Within MACE-MPA-0 (machine-learned potential), GaAl3N2As2 [Cm] (remark: doubtful: it relaxed to a cell whose proportions differ from the given one's by over 8%) is found to have an atomic volume of 15.9 Å^3/atom.

BaAl2O4 [Ama2] was studied in r2SCAN meta-GGA, where its unit cell dimension a equals 8.808 Å, its cell length b equals 9.124 Å, its cell length c equals 5.172 Å, its mass per unit volume equals 4.079 g/cm3 and its mean distance to the closest neighbouring atom equals 1.893 Å. Experiment gives BaAl2O4 (P63) a density of 3.99 g/cm³.

Within r2SCAN meta-GGA, Mg3Zn4Te7 [R3m] is found to have a mass per unit volume of 4.741 g/cm3, a mean distance to the closest neighbouring atom of 2.689 Å, a unit cell dimension a of 4.416 Å, a cell length c of 76.36 Å and a mean distance d_avg of the 4 nearest atoms from the Te site of 2.713 Å.

Within DFT-LDA, HfNbSi2CGe3 [Cm] is found to have a mean density of states in a window of roughly ±0.2 eV centred on EF of 0.372 states/eV per atom.

Cu3Si2 [C2/m] was studied in r2SCAN meta-GGA, where its mean density of states in a window of roughly ±0.2 eV centred on EF equals 0.247 states/eV per atom, its G_VRH equals 50.42 GPa, its VRH Young's modulus equals 134.5 GPa, its direction-averaged ωp equals 7.700 eV, its product of resistivity and electron mean free path, averaged over directions equals 9.110 10⁻¹⁶ Ω m² and its νH equals 0.334.

ordered In0.5Ga0.5P0.5Sb0.5 [R3m] was studied in DFT (PBEsol), where its lowest zone-center optical phonon frequency (negative if imaginary) equals 31.71 1/cm.

Within HSE06 hybrid DFT, AgGaSe2 [R-3m] (on the lattice of AgInSe2) is found to have a lowest zone-center optical phonon frequency (negative if imaginary) of -39.75 1/cm.

Nb3Ru4Ag [I4/mmm] was studied in optB88-vdW, where its mean density of states in a window of roughly ±0.2 eV centred on EF equals 0.459 states/eV per atom.

Within r2SCAN meta-GGA, CdSnSb2 [I-42d] ((100) plane strained biaxially by -1.2%) is found to have a cell length c of 12.82 Å, a mass per unit volume of 5.695 g/cm3, a mean distance to the closest neighbouring atom of 2.820 Å, a d_min(Cd–first shell) of 2.818 Å, a distance from cadmium to the furthest atom in its first coordination sphere of 2.818 Å and a relative change in the (100) interplanar spacing of 1.329 %.

α-PbO [P4/nmm] (+3% biaxial strain in the (110) plane) was studied in r2SCAN+rVV10, where its relative change in the (110) interplanar spacing equals -0.512 %.

Within HSE06 hybrid DFT, Pt6AuAs [Fm-3m] is found to have a lowest zone-center optical phonon frequency (negative if imaginary) of -126.2 1/cm.

Within HSE06 hybrid DFT, TaInO2 [R-3m] is found to have an E_f of -1.64 eV/atom.

RbRhS2 [P-3m1] was studied in DFT (PBEsol), where its electron effective mass m* equals 0.42 m₀.

Within r2SCAN meta-GGA, Al3BSb3As [Amm2] is found to have an E_f of -0.11 eV/atom.

hexagonal diamond Si [P63/mmc] ([1-100], [0001] shear strain component = +3%) was studied in TPSS, where its computed min. direct gap equals 1.194 eV. In the lab, unstrained Si (phase not stated) shows a smallest direct gap of 3.4 eV (4.2 K, at the Γ point).

Na2ZnCl4 [Cmmm] was studied in PET-OMat-S (machine-learned potential), where its atomic volume equals 24.8 Å^3/atom.

Cd2HfO4 [C2/m] ((001) plane strained biaxially by +0.75%) was studied in DFT-LDA, where its atomic volume equals 13.0 Å^3/atom.

Within PET-OMat-S (machine-learned potential), Nb5Pb [P2/m] is found to have an atomic volume of 19.2 Å^3/atom.

Sr2LuAsO6 [Fm-3m] was studied in AM05, where its atomic volume equals 12.8 Å^3/atom.

Within mBEEF, Co3NiMn4 [Im-3m] is found to have a computed band gap of 0.00 eV.

SrInAlGe2 [P3m1] was studied in r2SCAN meta-GGA, where its computed band gap equals 0.00 eV.

L12 NbZn3 [Pm-3m] was studied in HSE06 hybrid DFT, where its atomic volume equals 15.1 Å^3/atom. Experiment gives it a volume of 15.22 Å³/atom (diffraction).

Within HSE06+BSE, Cs3TeO4F [P-43m] is found to have an electron–hole binding energy of the lowest direct excitonic state of 2.678 eV and an energy of the lowest optically active exciton of 3.578 eV.

Within DFT (PBEsol), CoSbS [Pmn21] (on the lattice of CoAsS) is found to have a lowest zone-center optical phonon frequency (negative if imaginary) of 131.4 1/cm.

stannite-type Cu2CdSnTe4 (+0.75% [100] uniaxial strain) was studied in DFT (PBEsol) (remark: without LO-TO splitting), where its maximum zone-center phonon frequency (no LO-TO splitting) equals 184 1/cm. As measured, unstrained Cu2CdSnTe4 (I-42m) has a highest zone-centre phonon of 196 cm⁻¹ (powder, Raman).

HfScCu [I4mm] was studied in WC, where its E_f equals -0.10 eV/atom.

Within HSEsol, CoPd3 [Pm-3m] is found to have a mean density of states in a window of roughly ±0.2 eV centred on EF of 0.555 states/eV per atom, a spin polarization near the Fermi level of -68.16 % and a largest atomic spin magnetic moment of 2.564 μB. Experimentally, CoPd3 (phase not stated) has an ordered moment of 2 μB (for Co, neutron diffraction).

MgSn [P-6m2] (on the lattice of InSn) was studied in PBEsol+D3(BJ) (remark: doubtful), where its avg. Fermi velocity vF equals 12.62 10⁵ m/s.

Mg4CuGa [I422] ((100) plane strained biaxially by -3%) was studied in r2SCAN+SOC (remark: doubtful), where its strain energy equals 6.352 meV per atom.

BaIr2P2 [I4/mmm] was studied in rev-vdW-DF2, where its atomic volume equals 19.8 Å^3/atom. Experiment gives it a volume of 19.58 Å³/atom (diffraction).

Within r2SCAN meta-GGA, BeCuF4 [P21/c] is found to have a lowest zone-center optical phonon frequency (negative if imaginary) of -336.9 1/cm.

LuCoSi [P4/nmm] was studied in PET-OMat-S (machine-learned potential), where its atomic volume equals 16.5 Å^3/atom.